Calculated properties

With r2SCAN+D4, we obtain for (POBr3)(Br2) (P21/m) a formation energy of -0.6 eV/atom.
Calculations on MnCaF4 (I4/mcm) with r2SCAN+U yield a largest altermagnetic splitting of 0.18 eV, a mean altermagnetic splitting of 0.035 eV and a lead of the best altermagnetic order over the best other of 0.0 meV per magnetic atom.
With DFT-HSE06, we obtain for TiTl4Se4 (P2_1/c) a calculated band gap of 2.6 eV.
With DFT-r2SCAN, we obtain for IrO2H (R3m) a density of 9.84 g/cm³, an energy above competing phases of 151 meV/atom and a cohesive energy of 4.56 eV/atom.
Calculations on CdC2O5 (C2) with DFT-r2SCAN yield a density of 3.92 g/cm³, an energy above competing phases of 109 meV/atom and a cohesive energy of 5.16 eV/atom.
As measured, CoF3 (R-3c) has a volume of 12.09 Å³/atom (diffraction). Calculations on CoF3 (C2/c) with r2SCAN+U yield a volume of 12 Å³/atom.
With r2SCAN+U, we obtain for Rb2TiVF6 (C2/m) a density of 3.73 g/cm³ and an energy above competing phases of 134 meV/atom.
Calculations on MnPO4 (C2/c) with r2SCAN+U+rVV10 yield a calculated band gap of 1.2 eV.
With DFT-PBE, we obtain for Ir2UCaGe6 (P4mm) a density of 9.30 g/cm³, an energy above competing phases of 64 meV/atom, a cohesive energy of 4.92 eV/atom and a states at Fermi level of 0.92 per eV per atom.
Experiment gives KFe2S3 (Cmcm) a volume of 22.51 Å³/atom (diffraction). Calculations on KFe2S3 (Cmcm) with DFT-PBE yield a volume of 23 Å³/atom.
With DFT-r2SCAN, we obtain for SnNiCa (P2_1/c) a net magnetic moment of 0.0 μB/atom.
With a study of an altermagnet's splitting in HSE06 (with r2SCAN+U's k-mesh correction), we obtain for TlNiPO4 (Pna21) (remark: from a coarse k-mesh) a mean altermagnetic splitting in HSE06 of 0.010 eV.
Calculations on Ni2K2Br3Cl3 (P6_3/mmc) with r2SCAN+rVV10 yield a volume of 25 Å³/atom.
With DFT-r2SCAN, we obtain for Ba2Cd3Zn (P21/m) a volume of 30 Å³/atom.
Calculations on CuCdF4 (R-3) with DFT-PBE yield a largest atomic moment of 0.71 μB, a magnetisation of 0.12 T and a lead of parallel spins over the best other order of 4 meV per magnetic atom.
Calculations on MnBe2P2 (I-42d) with r2SCAN+rVV10 yield a shear modulus of 68 GPa and a Young's modulus of 159 GPa.
Calculations on Au6FeCe (Fm-3m) with DFT-PBE yield a calculated band gap of 0.0 eV.
With DFT-r2SCAN, we obtain for Rb3NiO3 (Imm2) a formation energy of -1.2 eV/atom.
With DFT-r2SCAN, we obtain for Bi2MnSr3O (P4/nmm) a density of 6.02 g/cm³, an energy above competing phases of 50 meV/atom and a cohesive energy of 3.69 eV/atom.
Calculations on PtFe4 (R-3m) (double counting: fixed, kelvin: 600) with PBEsol+DMFT at 600 K with a fixed double counting yield a magnetic ions' share of the states at the poorer edge of the gap by DMFT, taken as 0 if there is no gap or a wide band sets it of 0.0 %.
With rev-vdW-DF2, we obtain for Li2B2O3F2 (P321) a formation energy of -2.6 eV/atom.
With r2SCAN+rVV10, we obtain for RhLiRb2Br6 (Fm-3m) a formation energy of -1.4 eV/atom.
With DFT-r2SCAN, we obtain for TiTaO4 (Cmmm) a net magnetic moment of 0.1 μB/atom.
With DFT-r2SCAN, we obtain for Au(BF4)F (P4/n) a net magnetic moment of 0.0 μB/atom.